Simulation summary

Q: What does LDA give for MgZnSSe in R3m (at 1 GPa)?
A: The calculated min. direct gap is 1.474 eV.

Q: What does r²SCAN give for Sc2PbSnO6 in R3 (+3% biaxial strain in the (0001) plane) (remark: without LO-TO splitting)?
A: The highest phonon wavenumber at q = 0 (without LO–TO splitting) is 625 cm⁻¹.

Q: What does PBEsol give for SrFe2S4 in I4/m (on the lattice of BaFe2S4) (remark: without LO-TO splitting)?
A: The highest phonon wavenumber at q = 0 (without LO–TO splitting) is 431 cm⁻¹.

Q: What does r2SCAN+SOC give for Ga4PN3 in Pm-3m?
A: The E_f is 0.27 eV per atom.

Task: estimate the HSE06 result for CaZrH6 in Fm-3m.
Answer: E_f -0.07 eV per atom

Q: What does PBEsol give for MgCdZn2O4 in Cmmm?
A: The volume is 10.5 A^3/atom.

Task: estimate the MACE-MPA-0 (machine-learned potential) result for Hg3ZnSTe3 in R3m.
Answer: volume 32.8 A^3/atom

Task: estimate the MACE-MPA-0+D3(BJ) (machine-learned potential) result for Sc3VO4Cl4 in Fmm2 (remark: without LO-TO splitting).
Answer: highest phonon wavenumber at q = 0 (without LO–TO splitting) 631 cm⁻¹

Q: What does LDA give for TiGeSi in P4/mmm?
A: The N(E) within ~0.2 eV of E_F is 0.839 states/eV per atom.

Task: estimate the Tersoff (force field) result for Si3C in P3m1 (at 5 GPa).
Answer: volume 13.9 A^3/atom

Q: What does optB86b-vdW give for La2ScSi2 in Immm (remark: doubtful: it includes the strain energy of another functional's geometry)?
A: The E_f is -0.68 eV per atom.

Q: What does PET-OMAD-S (machine-learned potential) give for BaN2 (barium pernitride) in I4/mmm?
A: The volume is 17.9 A^3/atom.
As measured, BaN2 (C2/c) has a volume of 18.37 Å³/atom (295 K, diffraction).

Task: estimate the HSE06 result for VW in Cmmm.
Answer: volume 14.5 A^3/atom

Q: What does r²SCAN give for pseudowollastonite-type strontium metasilicate?
A: The volume is 14.9 A^3/atom.
As measured, it has a volume of 14.87 Å³/atom (293 K, diffraction).

Q: What does r²SCAN give for ordered Ge0.75Si0.25 in P-4m2?
A: The calculated min. direct gap is 0.882 eV.

Q: What does PBEsol give for Sr2CdO3 in I4/mmm (at 8 GPa) (remark: doubtful)?
A: The low-frequency dielectric constant is 24.3.